Calculated properties

Fe1 Ni2 (P-62m) was studied in MS-PBEl, where its total magnetic moment per atom equals 1.35 Bohr magnetons per atom. In experiments on Fe1 Ni2 (alloy, Fm-3m), the saturation moment per atom is 1.444 μB (2 K, SQUID).